DFT results

compound  space group  observed  functional  result
Ba2Ag3Ge5  P4_2/mcm  -  DFT (r2SCAN)  magnetic moment per atom 0.00 μB/atom
SrO  P6_3/mmc  SrO (Fm-3m): formation enthalpy = -592 kJ/mol (298 K, Kubaschewski thermochemical tables)  r2SCAN+rVV10  ΔH_f -3.01 eV atom⁻¹
CsNbS3  P6_3mc  -  hybrid DFT (HSE06)  calculated VBM–CBM gap 1.12 eV
K2CuAs  Cmcm  -  r2SCAN+rVV10  cell volume per atom 27.1 A^3/atom